First-principles data

Within r2SCAN+D3(BJ)-ATM, a neutral missing In atom (site 2 of 3) in In3AuSr2 (#8) (24-atom cell, from the pure elements) is found to have a formation energy of 1.62 eV. Within GGA-PBEsol, a neutral missing Hf atom in Pd2PtHf (#123) (32-atom cell, from the pure elements) is found to have a formation energy of 4.31 eV. Within r²SCAN, the (100) surface of LaPdAuSn2 (P4/nmm) (4.6 Å film) is found to have a work function of 4.18 eV. Within N12, In2Ti5N3 (#166) is found to have a density of states within about 0.4 eV of the Fermi level of 0.544 states/eV per atom. A neutral Ga antisite on the P site (site 2 of 2) in Ga2NP (#8) (32-atom cell, from the pure elements) was studied in PET-MAD-S 1.6 (machine-learned potential), where its formation energy equals 2.46 eV. A neutral Cd vacancy (site 3 of 3) in Cd3Ga2GeO8 (Cm) (28-atom cell) was studied in r2SCAN+rVV10, where its net spin moment of the cell equals 2 μB and its largest spin moment on one atom equals 0.599 μB. A Ba-on-Sr substitution in beta-strontium disilicide (#141) (1 in 10) was studied in PET-OMat-S (machine-learned potential), where its substitution energy equals 0.19 eV. A slab cut parallel to the (010) plane of Tl2Se5 (about 12 Å thick) was studied in HISS+SOC, where its calculated smallest direct gap equals 1.241 eV. Neutral interstitial H in AlCo5MoTa (#38) (32-atom cell) was studied in HSE (remark: doubtful: the cells may be in different spin or electronic states, so their differences needn't come from the stated change), where its density of states within about 0.4 eV of the Fermi level equals 0.340 states/eV per atom. A Mn-on-Fe substitution (8-fold site) in Fe4VTi3 (#123) (1 in 16) was studied in PBEsol+DMFT, where its largest lasting moment of a d shell in the paramagnet equals 0.519 μB and its largest instantaneous moment of a d shell equals 1.902 μB. Within r²SCAN, the (11-20) surface of NaTmS2 (R-3m) (3.9 Å film) is found to have an electron affinity of 4.96 eV. Sc3LuGe4 (#8) was studied in SOGGA, where its formation energy equals -0.92 eV per atom. The (010) facet of ZnHgSe2 (#8) (4.1 Å film) was studied in HSE, where its calculated band gap equals 2.46 eV. Within HSE12, a S-on-O substitution (next to 1 P) in H2MnPO5 (#15) (1 in 20) (remark: not the ground state) is found to have a calculated widest gap near the Fermi level of 2.890 eV, a calculated gap between filled and empty levels of 2.890 eV, a net spin moment of the cell of 16 μB and a largest spin moment on one atom of 3.611 μB. Sc4ZrRh5 (P4/mmm) was studied in GGA-PBEsol, where its density of states within about 0.2 eV of the Fermi level equals 0.511 states/eV per atom. Within r²SCAN, the (010) facet of NiCu2O3 (#59) (14.0 Å film) (remark: not the ground state) is found to have a density of states within about 0.2 eV of the Fermi level of 0.382 states/eV per atom, a spin polarisation near the Fermi level of 5.02 % and a largest spin moment on one atom of 1.644 μB. A neutral O vacancy (next to 3 Li, 1 Mg and 2 Ru) in Li2MgRuO4 (P2/m) (32-atom cell, from the pure elements) was studied in HSE (remark: doubtful: it includes the strain energy of another functional's geometry), where its formation energy equals 4.25 eV. PtCr (#123) was studied in GGA-PBEsol (remark: not the ground state), where its lattice constant a equals 2.631 Å and its lattice constant c equals 3.805 Å. Within r²SCAN, AgBa2B2S6 (#12) is found to have a mean distance from Ba to its 14 nearest neighbours of 3.513 Å. Within GGA-PBEsol, a neutral missing Zn atom in Zn3Pt (#221) (32-atom cell, Zn-rich) is found to have a formation energy of 0.88 eV. When undoped ZnTiO3 (R-3) is measured, the band gap is 3.1 eV. Hf substituting for Zn in LiNbO3-type ZnTiO3 (R3c) (1 in 8) was studied in HSE, where its calculated widest gap near the Fermi level equals 3.453 eV, its calculated gap between filled and empty levels equals 0.000 eV, its net spin moment of the cell equals 2 μB and its largest spin moment on one atom equals 0.441 μB. An atomically thin sheet of BiAlSe (#11) (1 layer) was studied in rVV10, where its ionization energy equals 4.44 eV. Within HISS, the (111) facet of L12 In3Yb (5.3 Å film) (remark: doubtful) is found to have a density of states within about 0.2 eV of the Fermi level of 0.276 states/eV per atom. An As-on-S substitution (next to 1 Th) in ThBaCs2S4 (#10) (12.5% As) was studied in r2SCANh, where its calculated gap between filled and empty levels equals 1.145 eV, its net spin moment of the cell equals 1 μB and its largest spin moment on one atom equals 0.606 μB. The (110) facet of AlCuPtZr (#216) (8.9 Å film) was studied in MGGAC, where its calculated band gap equals 0.00 eV. The (10-10) facet of NiAs-type nickel polonide (10.8 Å film) was studied in GGA-PBEsol, where its surface energy equals 0.66 J/m². Experimentally, NiRb2F4 (I4/mmm) has a = 4.087, c = 13.71 Å (tetragonal, X-ray powder diffraction). Within r²SCAN, layered perovskite NiRb2F4 is found to have a lattice constant a of 4.075 Å and a lattice constant c of 13.69 Å. Within r²SCAN, a Zn-on-Cu substitution in Cu4Nb4TaSi4 (#87) (1 in 8) is found to have a density of states within about 0.4 eV of the Fermi level of 0.296 states/eV per atom. P substituting for S (next to 2 Mo and 1 V) in V2TiMoS8 (Pmm2) (6.25% P) was studied in HSE06+D3(BJ) (remark: doubtful), where its net spin moment of the cell equals 0.620 μB and its largest spin moment on one atom equals 1.136 μB. In experiments on ZnS (F-43m), the volume is 19.84 Å³/atom (diffraction). zinc-blende ZnS (F-43m) was studied in r2SCAN+rVV10, where its volume equals 19.4 Å³ per atom. A neutral native B interstitial in r-boron nitride (50-atom cell) was studied in DD-r2SCANH, where its calculated gap between filled and empty levels equals 2.845 eV, its net spin moment of the cell equals 1 μB and its largest spin moment on one atom equals 0.158 μB. Within r²SCAN, a neutral W antisite on the Nb site in W5Nb3 (#229) (32-atom cell, W-rich) is found to have a formation energy of -0.22 eV.